Simulation summary

We ran DFT-r2SCAN on MoZn3N4 (space group I-42m) (remark: doubtful) and found that its mean electron effective mass is 0.66 electron masses. When YKSSe (space group R3m) is calculated with DFT-PBEsol, the calculated band gap is 1.87 eV. When Al2STe2 (space group Imm2) (constrained to the Ga2STe2 lattice) is calculated with DFT-HSE06, the calculated band gap is 3.25 eV. When Na2RbSbO4 (space group I-42m) (+3% (001) biaxial strain, out-of-plane dimension fixed) is calculated with DFT-r2SCAN, the calculated band gap is 3.21 eV. We ran r2SCAN+SOC on Ni8V3Nb (space group Immm) (+1% biaxial strain parallel to (001)) and found that its density of states within about 0.4 eV of the Fermi level is 0.666 states/eV per atom, its energy relative to the unstrained cell is 3.332 meV/atom and its mean in-plane stress, positive in tension is 4.394 GPa. We ran BEEF-vdW on GaSrP (space group P3m1) and found that its volume is 25.5 Å³ per atom. We ran DFT-r2SCAN on YSH (space group P-6m2) and found that its lattice constant a is 3.745 Å, its lattice constant c is 3.749 Å, its density is 4.449 g/cm³ and its mean distance to the nearest neighbour is 2.395 Å. When PbS2 (space group P42/mnm) is calculated with DFT-r2SCAN, the density is 5.626 g/cm³, the mean distance to the nearest neighbour is 2.628 Å, the lattice constant a is 6.381 Å, the lattice constant c is 3.933 Å and the mean distance from the S site to its 3 nearest neighbours is 2.675 Å. When FeAsS4 (space group C2/m) is calculated with rev-vdW-DF2 (remark: not the ground state; doubtful: it includes the strain energy of another functional's geometry), the formation energy is -0.34 eV per atom. We ran DFT-PBEsol on Pb3Mg2S5 (space group R-3m) and found that its lowest optical phonon at the zone centre (negative if imaginary) is 39.44 cm⁻¹. When unstrained InS (Pnnm) is measured, the highest zone-centre phonon is 317.6 cm⁻¹ (single crystal, 300 K, Raman scattering). We ran DFT (LDA) on InS (space group R-3m) (shear strain of +1.5% between the [11-20] and [0001] directions) (remark: without LO-TO splitting) and found that its highest zone-center phonon frequency is 301 cm⁻¹. We ran DFT (LDA) on ScZnGaSi (space group Pmmm) (on the lattice of ScZnGaAl) and found that its density of states within about 0.2 eV of the Fermi level is 0.414 states/eV per atom. We ran DFT-r2SCAN on AgLuSSe (space group R-3m) (-1.5% biaxial strain parallel to (11-20)) and found that its static dielectric constant is 20.4. When WV4 (space group R-3m) is calculated with DFT-r2SCAN, the lattice constant a is 4.273 Å, the lattice constant c is 13.07 Å, the density is 9.344 g/cm³ and the mean distance to the nearest neighbour is 2.587 Å. When B2PAs (space group Pmc21) (-1.2% biaxial strain in the (001) plane) is calculated with GFN1-xTB (tight binding) (remark: without LO-TO splitting), the highest zone-center phonon frequency is 775 cm⁻¹. We ran HSE12 on HfW2Si2C5 (space group P3m1) and found that its density of states within about 0.2 eV of the Fermi level is 0.399 states/eV per atom. When In2Se5 (space group I4/m) is calculated with DD-r2SCANH, the calculated band gap is 2.10 eV. We ran PET-OMAD-S (machine-learned potential) on CdCu2GeS2Se2 (space group Fmm2) and found that its bulk modulus is 69 GPa. When BiSBr (space group P3m1) is calculated with AFQMC, the cohesive energy is 2.912 eV/atom. We ran DFT-r2SCAN on AlLiI4 (space group I-4) and found that its hole mass (harmonic mean over directions) is 1.415 m_e. We ran DFT-r2SCAN on WPtSrO6 (space group P312) (constrained to the BaPtWO6 lattice) and found that its lowest optical phonon at the zone centre (negative if imaginary) is 83.21 cm⁻¹, its mean electronic relative permittivity is 4.616, its long-wavelength refractive index (mean over directions) is 2.148 and its birefringence (extraordinary less ordinary index) is -0.575. When GaMoOCl4 (space group C2) is calculated with rVV10, the volume is 22.9 Å³ per atom. When NiPt2YB (space group P4/mmm) is calculated with DFT-PBEsol, the lowest optical phonon at the zone centre (negative if imaginary) is -83.14 cm⁻¹. We ran MACE-MPA-0 (machine-learned potential) on Fe4Pd5 (space group I4/mmm) and found that its lowest optical phonon at the zone centre (negative if imaginary) is 75.47 cm⁻¹. We ran DFT-r2SCAN on B4N3As (space group P3m1) (+1.2% biaxial strain parallel to (0001)) and found that its resistivity at 300 K is 58.6 μΩ cm. We ran MACE-MPA-0 (machine-learned potential) on Nb2PtAu (space group Cmmm) and found that its bulk modulus is 221 GPa. As measured, unstrained Si (Fd-3m) has a smallest direct gap of 3.4 eV (300 K). When Si (space group C2/m) (uniaxial strain ε = +2% along [100]) is calculated with DFT-HSE06, the calculated smallest direct gap is 1.208 eV. We ran DFT-PBEsol on HfInNaF6 (space group P312) and found that its volume is 18.4 Å³ per atom. We ran DFT (LDA) on K2YO6I (space group Fm-3m) and found that its formation energy is -1.84 eV per atom. When SrGeSeO6 (space group P312) is calculated with DFT-PBEsol, the elastic constant C33 is 143.6 GPa, the elastic constant C44 is 46.23 GPa, the Poisson's ratio (Hill average) is 0.283, the longitudinal speed of sound in a polycrystal is 6.262 km/s, the transverse speed of sound in a polycrystal is 3.444 km/s and the elastic Debye temperature is 491.4 K. When SnO (space group Pmn21) (+2% (001) biaxial strain, out-of-plane dimension fixed) is calculated with rVV10 (remark: without LO-TO splitting), the highest zone-center phonon frequency is 468 cm⁻¹. We ran DFT (LDA) on SrNi2Si2N (space group I4/mmm) (+3% uniaxial strain along [100]) and found that its density of states within about 0.2 eV of the Fermi level is 0.335 states/eV per atom, its energy relative to the unstrained cell is 4.793 meV/atom and its uniaxial stress, positive in tension is 3.779 GPa.